How well do first-principles methods describe Nb2Mn9Ge8 (Pnma)?

Volume. Calculations give 14.64 Å³/atom with DFT-r2SCAN. Experiment gives 14.49 Å³/atom (diffraction).